DFT results

ordered Zr₀.₅Ti₀.₅O₂ (space group P-4m2), at a pressure of 5 GPa | GGA-PBEsol | volume 10 Å³ per atom
beta-dimagnesium silicide | GGA-PBEsol | volume 21 Å³ per atom; vs expt.: volume = 21.34 Å³/atom (diffraction)
Al1 Bi1 O3 (space group R3) | GGA-PBE | volume 13 Å³ per atom
InCuO (space group P4322) | GGA-PBEsol | volume 18 Å³ per atom
La3Hg (space group P63/mmc) | PET-OMat-S (machine-learned potential) | volume 32 Å³ per atom
ordered Hf₀.₂₅Zr₀.₅Ti₀.₂₅O₂ (space group C222), +1% biaxial strain parallel to (001) | PET-OMAD-S (machine-learned potential) | volume 13 Å³ per atom
dilithium metasilicate (space group Cmc2₁), -1.2% biaxial strain parallel to (001) | r²SCAN | volume 10 Å³ per atom; vs expt.: unstrained Li2SiO3 (Cmc21): volume = 9.83 Å³/atom (298 K, diffraction)
ordered NbS₁.₅Se₀.₅ (space group P3m1), at a pressure of 1.5 GPa | PBE+D3(BJ) | volume 19 Å³ per atom
ordered GeS₀.₅Se₀.₂₅Te₀.₂₅ (space group Pm), +2% [100] uniaxial strain | rev-vdW-DF2 | volume 24 Å³ per atom
Ce1 Ga6 Pd1 (space group P4/mmm) | GGA-PBE | volume 19 Å³ per atom
W3Mo2 (space group C2/m) | EAM (force field) | volume 16 Å³ per atom
B1 Cr4 Os2 (space group Fd-3m) | GGA-PBE | volume 12 Å³ per atom